Computed values

compound & space group & system & expt. & theory & remark & V/N [Å3/atom] \\
\hline
eta-AuSn4 & No. 68 & +2% isotropic strain within the (001) plane & unstrained AuSn4 (Aea2): volume = 24.84 Å³/atom (diffraction) & r2SCAN & - & 26.1 \\
trigonal NaCuCdS2 & No. 156 & at 1.5 GPa & - & PBEsol & - & 19.0 \\
orthorhombic Rb2PdPtO4 & No. 38 & -1.2% isotropic strain within the (100) plane & - & SevenNet-0 (machine-learned potential) & - & 22.1 \\
cubic Ba2UCrO6 & No. 225 & - & - & PBEsol & - & 14.0 \\
tetragonal LaPdPtGe2 & No. 119 & - & - & AM05 & - & 19.0 \\
tetragonal LiHfRh4Zn2 & No. 123 & - & - & r2SCAN & - & 14.1 \\
cubic CsLi3Ta4S12 & No. 204 & - & - & PBEsol & - & 19.4 \\
monoclinic C5FeO5 & No. 15 & - & volume = 16.01 Å³/atom (diffraction) & LDA+U & - & 12.9 \\
cubic CrSn & No. 198 & - & - & PBEsol & not the ground state & 16.8 \\
monoclinic ThSnS3 & No. 11 & - & - & HSE06 & - & 25.1 \\
trigonal PtSbSe & No. 156 & - & - & r2SCAN & - & 22.1 \\
cubic Ir7Ga & No. 225 & - & - & GFN1-xTB (tight binding) & - & 14.5 \\
tetragonal HfFeAl5 & No. 123 & -2.4% isotropic strain within the (110) plane & - & MACE-MPA-0 (machine-learned potential) & - & 15.4 \\
NiBi2O6 & Pnnm & - & - & r2SCAN & - & 13.9 \\
orthorhombic NiAl3 (nickel trialuminide) & No. 47 & - & - & PET-OMAD-S (machine-learned potential) & - & 13.8 \\
Mn2Ru4SiGe & P4/mmm & - & - & PBEsol & - & 12.8 \\